Simulation summary

compound	space group	case	method	remark	result	experiment
ordered PbS0.5Se0.125Te0.375	P-1, No. 2	Pb_S[0] defect (site 1 of 2), pure-element reservoirs, 32-atom supercell	HSE	doubtful: it includes the strain energy of another functional's geometry	formation energy E_f 2.93 eV	-
(110)-oriented VMgO3 surface	Cmcm, No. 63	18.6-Å-thick slab	HSE	-	γ_surf 1.28 J m⁻²	-
SnMg7	I4/mmm, No. 139	-	GGA-PBEsol	-	lowest zone-centre optic mode frequency (negative when imaginary) 89.37 cm-1	-
AlCuNiZr	F-43m, No. 216	Pb_Al defect, 1/8 substitution	TM	doubtful: it includes the strain energy of another functional's geometry	substitutional energy 1.18 eV	-
Nb6TaTi	Amm2, No. 38	-	HSEsol	-	mean density of states in a window of roughly ±0.4 eV centred on EF 1.054 states/eV per atom	-
CuMoTi6	I4/mmm, No. 139	Vac_Mo[0] defect, supercell size: 32 atoms	vdW-DF-cx	-	mean density of states in a window of roughly ±0.4 eV centred on EF 1.345 states/eV per atom	-
Ti2Cr2CN3	R-3m	(11-20) surface, 7.4 Å film	LDA	doubtful: it includes the strain energy of another functional's geometry	γ_surf 2.65 J m⁻²	-
KZnP	P-6m2	(11-20) surface, 6.0 Å film	r2SCAN+rVV10	-	γ_surf 0.73 J m⁻²	-
(311)-oriented MoNb surface	Fd-3m, No. 227	7.7-Å-thick slab	GGA-PBEsol	-	work function 3.97 eV	-
SrPtIn	P-62m	(10-10) surface, 13.1 Å film	SOGGA	doubtful	mean density of states in a window of roughly ±0.2 eV centred on EF 0.555 states/eV per atom	-
(11-20)-oriented MnTlSbI6 surface	P312, No. 149	11.3-Å-thick slab	r²SCAN	-	calculated band gap 2.00 eV	-
GdS2	P21/c	(001) surface, 11.6 Å film	GGA-PBEsol	-	CBM depth below vacuum 3.93 eV	-
Sc4IrPd3	P4/mmm	neutral Ir-on-Sc antisite (next to 4 Ir, 4 Pd and 6 Sc), 32-atom cell, from the pure elements	GGA-PBEsol	doubtful	formation energy E_f 2.24 eV	-
(100)-oriented Co3Si surface	Pmmn, No. 59	7.9-Å-thick slab	LDA	-	magnetization M 0.87 μB per atom	-
SnCdRb2Te4	I-42m, No. 121	Vac_Cd[0] defect, pure-element reservoirs, 32-atom supercell	LDA	doubtful: it includes the strain energy of another functional's geometry	formation energy E_f 2.69 eV	-
(11-20)-oriented In5N2PAs2 surface	R3m, No. 160	7.9-Å-thick slab	GGA-PBEsol	-	γ_surf 0.41 J m⁻²	-
thortveitite-type Sc2Ge2O7	-	vanadium-for-germanium substitution, dopant: V, 12.5%	r²SCAN	-	net spin magnetisation per cell 1 Bohr magnetons; maximum atom-resolved spin moment 0.778 Bohr magnetons	-
TeO3	R-3c, No. 167	Rh_Te defect, 1/8 substitution	HISS	-	calculated widest band gap in the vicinity of the Fermi level 1.769 eV; calculated HOMO-LUMO gap 1.769 eV; net spin magnetisation per cell 3 Bohr magnetons; maximum atom-resolved spin moment 1.275 Bohr magnetons	undoped TeO3 (R-3c): optical gap 3.1 eV (at an unstated temperature, by diffuse reflectance)
La6As2SbBi2P	C2/m	-	MACE-MPA-0 (machine-learned potential)	-	incompressibility 53 GPa	-
AuKCl2	P63/mmc, No. 194	-	GGA-PBEsol	doubtful	hole effective mass (harmonic mean over directions) 2.030 m0	-
(110)-oriented Pt4CoFe5 surface	Pmmm, No. 47	4.3-Å-thick slab	vdW-DF2	-	mean density of states in a window of roughly ±0.2 eV centred on EF 1.054 states/eV per atom; spin polarisation near the Fermi level -59.00 %; maximum atom-resolved spin moment 3.006 Bohr magnetons	-
Rb2CdF2Cl2	I4/mmm	(100) surface, 6.9 Å film	HISS	-	calculated direct band gap 5.646 eV	-
La5NS4	C2/m, No. 12	Gd_La defect (site 2 of 3), 1/15 substitution	PET-OMat-S (machine-learned potential)	-	substitutional energy 0.11 eV	-
Cu3Ti5	P4/mmm, No. 123	-	r²SCAN	-	mean density of states in a window of roughly ±0.4 eV centred on EF 0.848 states/eV per atom	-